{"formula": "In2GaAlSb4", "sg": "I-42m", "xc": "HSE06", "theoretical band gap [eV]": 0.74}
{"formula": "MgYAu2Cd2", "sg": "P-3m1", "case": "+1.5% biaxial strain in (0001), no Poisson relaxation", "xc": "PET-MAD-S 1.6 (machine-learned potential)", "lowest optical phonon at the zone centre (negative if imaginary) [cm⁻¹]": 40.37}
{"formula": "Sn3InO", "sg": "Pm-3m", "case": "-2% (001) biaxial strain", "xc": "LDA", "lowest optical phonon at the zone centre (negative if imaginary) [cm⁻¹]": -184.0}
{"formula": "NaLiTeO4", "sg": "I-4", "case": "uniaxial strain ∥ [110]: +0.8%", "xc": "r²SCAN", "energy relative to the unstrained cell [meV/atom]": 0.068, "uniaxial stress, positive in tension [GPa]": 0.171}
{"formula": "GaAl2B2Sb5", "sg": "Imm2", "xc": "BEEF-vdW", "theoretical band gap [eV]": 0.19}
{"formula": "Te2P2Se", "sg": "R-3m", "xc": "rev-vdW-DF2", "bulk modulus [GPa]": 41}
{"formula": "BaMg2O3", "sg": "Immm", "case": "+1.6% biaxial strain in (100), no Poisson relaxation", "xc": "r²SCAN", "energy relative to the unstrained cell [meV/atom]": 4.874, "mean in-plane stress, positive in tension [GPa]": 3.955}
{"formula": "Mn4S3Se", "sg": "Cm", "xc": "HSE06", "remark": "not the ground state", "volume [Å³/atom]": 23.8}
{"formula": "TiWC", "sg": "P31m", "xc": "GGA-PBEsol", "bulk modulus [GPa]": 275}
{"formula": "W6SiAs", "sg": "Pm-3", "xc": "PET-MAD-S 1.6 (machine-learned potential)", "remark": "without LO-TO splitting", "highest zone-center phonon frequency [cm-1]": 306}
{"formula": "BaNiZnBr6", "sg": "P312", "xc": "HSE06", "lowest optical phonon at the zone centre (negative if imaginary) [cm⁻¹]": 41.80}
{"formula": "LiIrS2", "sg": "P-3m1", "xc": "mBEEF", "formation energy [eV/atom]": -0.78}
{"formula": "pyrite-type NiS2", "sg": "Pa-3", "measured": "highest zone-centre phonon 490 cm⁻¹ (Raman)", "xc": "PET-OMAD-S (machine-learned potential)", "remark": "without LO-TO splitting", "highest zone-center phonon frequency [cm-1]": 387}
{"formula": "double perovskite Cs2NaLuBr6", "xc": "RS-DDH", "theoretical band gap [eV]": 6.75}
{"formula": "BaMgTeSe", "sg": "Pm", "xc": "LDA", "formation energy [eV/atom]": -1.46}
{"formula": "Cs2Rb2HFBr2", "sg": "P2/m", "xc": "r²SCAN", "formation energy [eV/atom]": -1.78}